First-principles data

[AFQMC on the volume (with the RPA's size correction)] BaSiN2 in Cmce: bulk modulus from auxiliary-field quantum Monte Carlo = 100.4 GPa, equilibrium volume V0 from auxiliary-field QMC = 15.10 Å³/atom, auxiliary-field quantum Monte Carlo correction to the volume = -0.9 % [observed: volume 15.09 Å³/atom (150 K, diffraction)]
[AFQMC on the volume (with the RPA's size correction)] MgIn2C2 in P-3m1: bulk modulus from auxiliary-field quantum Monte Carlo = 99.5 GPa, equilibrium volume V0 from auxiliary-field QMC = 15.17 Å³/atom, auxiliary-field quantum Monte Carlo correction to the volume = -0.6 %
[AFQMC on the volume (with the RPA's size correction)] Ga-jadeite (NaGaSi2O6): bulk modulus from auxiliary-field quantum Monte Carlo = 123.2 GPa, equilibrium volume V0 from auxiliary-field QMC = 10.47 Å³/atom, auxiliary-field quantum Monte Carlo correction to the volume = 0.2 % [observed: bulk modulus 122 GPa (clinopyroxene, 300 K), volume 10.43 Å³/atom (295 K, diffraction)]
[AFQMC on the volume (with the RPA's size correction)] NaCdAs in P4/nmm: bulk modulus from auxiliary-field quantum Monte Carlo = 38.3 GPa, equilibrium volume V0 from auxiliary-field QMC = 23.46 Å³/atom, auxiliary-field quantum Monte Carlo correction to the volume = -0.6 % [observed: NaCdAs (Pnma): volume 22.71 Å³/atom (diffraction)]
[AFQMC on the volume (with the RPA's size correction and r2SCAN's curve)] AlSiCN in P3m1: bulk modulus from auxiliary-field quantum Monte Carlo = 212.1 GPa, equilibrium volume V0 from auxiliary-field QMC = 10.46 Å³/atom
[AFQMC on the volume (with the RPA's size correction)] calcite-type AlBO3: bulk modulus from auxiliary-field quantum Monte Carlo = 217 GPa, equilibrium volume V0 from auxiliary-field QMC = 7.94 Å³/atom, auxiliary-field quantum Monte Carlo correction to the volume = 0.4 % [observed: bulk modulus 207.2 GPa (synchrotron powder XRD in a diamond anvil cell at room temperature), volume 7.91 Å³/atom (diffraction)]
[AFQMC on the volume (with the RPA's size correction)] MgAl2O4 spinel in Fd-3m: bulk modulus from auxiliary-field quantum Monte Carlo = 212.1 GPa, equilibrium volume V0 from auxiliary-field QMC = 9.51 Å³/atom, auxiliary-field quantum Monte Carlo correction to the volume = 0.7 % [observed: bulk modulus 195 GPa (spinel, isothermal), volume 9.42 Å³/atom (diffraction)]
[AFQMC on the volume (with the RPA's size correction)] ZnBeO2 in I-42d: bulk modulus from auxiliary-field quantum Monte Carlo = 158 GPa, equilibrium volume V0 from auxiliary-field QMC = 9.07 Å³/atom, auxiliary-field quantum Monte Carlo correction to the volume = 1.2 %
[AFQMC on the volume (with the RPA's size correction)] Y2O2Se in P-3m1: bulk modulus from auxiliary-field quantum Monte Carlo = 124.4 GPa, equilibrium volume V0 from auxiliary-field QMC = 17.10 Å³/atom, auxiliary-field quantum Monte Carlo correction to the volume = -1.2 %
[AFQMC on the volume (with the RPA's size correction)] stannite Cu2ZnGeS4 in I-42m: bulk modulus from auxiliary-field quantum Monte Carlo = 84.1 GPa, equilibrium volume V0 from auxiliary-field QMC = 18.59 Å³/atom, auxiliary-field quantum Monte Carlo correction to the volume = 0.4 %
[AFQMC on the volume (with the RPA's size correction)] Ba2ScSbO6 in Fm-3m: bulk modulus from auxiliary-field quantum Monte Carlo = 157.2 GPa, equilibrium volume V0 from auxiliary-field QMC = 13.77 Å³/atom, auxiliary-field quantum Monte Carlo correction to the volume = -0.9 %
[AFQMC on the volume (with the RPA's size correction)] hexagonal Y2O2S: bulk modulus from auxiliary-field quantum Monte Carlo = 129.8 GPa, equilibrium volume V0 from auxiliary-field QMC = 16.26 Å³/atom, auxiliary-field quantum Monte Carlo correction to the volume = -1.1 %
[AFQMC on the volume (with the RPA's size correction and r2SCAN's curve)] antiperovskite Mg3AsN in Pm-3m: bulk modulus from auxiliary-field quantum Monte Carlo = 95.1 GPa, equilibrium volume V0 from auxiliary-field QMC = 14.94 Å³/atom
[AFQMC on the volume (with the RPA's size correction)] dolomite-type BaTi(BO3)2: bulk modulus from auxiliary-field quantum Monte Carlo = 87.9 GPa, equilibrium volume V0 from auxiliary-field QMC = 11.94 Å³/atom, auxiliary-field quantum Monte Carlo correction to the volume = -0.8 % [observed: volume 11.92 Å³/atom (diffraction)]
[AFQMC on the volume (with the RPA's size correction)] YScO2(O2) in Cm: bulk modulus from auxiliary-field quantum Monte Carlo = 167.9 GPa, equilibrium volume V0 from auxiliary-field QMC = 11.71 Å³/atom, auxiliary-field quantum Monte Carlo correction to the volume = -0.1 %
[AFQMC on the volume (with the RPA's size correction)] BaSrYSbO6 in F-43m: bulk modulus from auxiliary-field quantum Monte Carlo = 144.4 GPa, equilibrium volume V0 from auxiliary-field QMC = 14.58 Å³/atom, auxiliary-field quantum Monte Carlo correction to the volume = -0.6 %
[AFQMC on the volume (with the RPA's size correction)] T2-MgAl2C2 in P-3m1: bulk modulus from auxiliary-field quantum Monte Carlo = 138 GPa, equilibrium volume V0 from auxiliary-field QMC = 11.48 Å³/atom, auxiliary-field quantum Monte Carlo correction to the volume = 0.7 % [observed: volume 11.49 Å³/atom (298 K, diffraction)]
[AFQMC on the volume (with the RPA's size correction)] Ag2GaBS4 in I-4: bulk modulus from auxiliary-field quantum Monte Carlo = 82.6 GPa, equilibrium volume V0 from auxiliary-field QMC = 18.64 Å³/atom, auxiliary-field quantum Monte Carlo correction to the volume = -0.7 %
[AFQMC on the volume (with the RPA's size correction)] LiSiB in F-43m: bulk modulus from auxiliary-field quantum Monte Carlo = 122.2 GPa, equilibrium volume V0 from auxiliary-field QMC = 10.38 Å³/atom, auxiliary-field quantum Monte Carlo correction to the volume = 0.1 %
[AFQMC on the volume (with the RPA's size correction and r2SCAN's curve)] Sr3BiN in Pm-3m: bulk modulus from auxiliary-field quantum Monte Carlo = 47.1 GPa, equilibrium volume V0 from auxiliary-field QMC = 28.16 Å³/atom
[AFQMC on the volume (with the RPA's size correction)] elpasolite Rb2NaYF6: bulk modulus from auxiliary-field quantum Monte Carlo = 38.5 GPa, equilibrium volume V0 from auxiliary-field QMC = 17.14 Å³/atom, auxiliary-field quantum Monte Carlo correction to the volume = -0.4 % [observed: volume 17.59 Å³/atom (diffraction)]
[AFQMC on the volume (with the RPA's size correction and r2SCAN's curve)] KBaBiO4 in I4mm: bulk modulus from auxiliary-field quantum Monte Carlo = 75.4 GPa, equilibrium volume V0 from auxiliary-field QMC = 17.03 Å³/atom
[AFQMC on the volume (with the RPA's size correction)] RbInTe2 in I4/mcm: bulk modulus from auxiliary-field quantum Monte Carlo = 18 GPa, equilibrium volume V0 from auxiliary-field QMC = 35.71 Å³/atom, auxiliary-field quantum Monte Carlo correction to the volume = -4.5 %
[AFQMC on the volume (with the RPA's size correction)] tetragonal BaO2 in I4/mmm: bulk modulus from auxiliary-field quantum Monte Carlo = 80.2 GPa, equilibrium volume V0 from auxiliary-field QMC = 16.36 Å³/atom, auxiliary-field quantum Monte Carlo correction to the volume = -1.4 % [observed: bulk modulus 105 GPa, volume 16.52 Å³/atom (diffraction)]
[AFQMC on the volume (with the RPA's size correction)] SrSiN2 in P21/c: bulk modulus from auxiliary-field quantum Monte Carlo = 115.1 GPa, equilibrium volume V0 from auxiliary-field QMC = 13.70 Å³/atom, auxiliary-field quantum Monte Carlo correction to the volume = -0.5 % [observed: volume 13.81 Å³/atom (diffraction)]
[AFQMC on the volume (with the RPA's size correction)] Ba4AlSbO8 in Cmmm: bulk modulus from auxiliary-field quantum Monte Carlo = 111.3 GPa, equilibrium volume V0 from auxiliary-field QMC = 15.22 Å³/atom, auxiliary-field quantum Monte Carlo correction to the volume = -0.8 %
[AFQMC on the volume (with the RPA's size correction)] SrBi2O6 in P-31m: bulk modulus from auxiliary-field quantum Monte Carlo = 70 GPa, equilibrium volume V0 from auxiliary-field QMC = 15.77 Å³/atom, auxiliary-field quantum Monte Carlo correction to the volume = -1.7 % [observed: volume 15.77 Å³/atom (diffraction)]
[AFQMC on the volume (with the RPA's size correction)] ZnGaAlO4 in Imma: bulk modulus from auxiliary-field quantum Monte Carlo = 207 GPa, equilibrium volume V0 from auxiliary-field QMC = 9.94 Å³/atom, auxiliary-field quantum Monte Carlo correction to the volume = 0.7 %
[AFQMC on the volume (with the RPA's size correction)] AgAlGeSe4 in I-4: bulk modulus from auxiliary-field quantum Monte Carlo = 39.9 GPa, equilibrium volume V0 from auxiliary-field QMC = 24.66 Å³/atom, auxiliary-field quantum Monte Carlo correction to the volume = -3.1 %
[AFQMC on the volume (with the RPA's size correction)] Al2(CN2)3 in R-3c: bulk modulus from auxiliary-field quantum Monte Carlo = 97.5 GPa, equilibrium volume V0 from auxiliary-field QMC = 10.66 Å³/atom, auxiliary-field quantum Monte Carlo correction to the volume = 0.4 %
[AFQMC on the volume (with the RPA's size correction)] CaAg2Te2 in P-3m1: bulk modulus from auxiliary-field quantum Monte Carlo = 44.5 GPa, equilibrium volume V0 from auxiliary-field QMC = 27.47 Å³/atom, auxiliary-field quantum Monte Carlo correction to the volume = -0.5 %
[AFQMC on the volume (with the RPA's size correction)] YIn(AsO4)2 in I-4m2: bulk modulus from auxiliary-field quantum Monte Carlo = 149.8 GPa, equilibrium volume V0 from auxiliary-field QMC = 12.49 Å³/atom, auxiliary-field quantum Monte Carlo correction to the volume = -1.1 %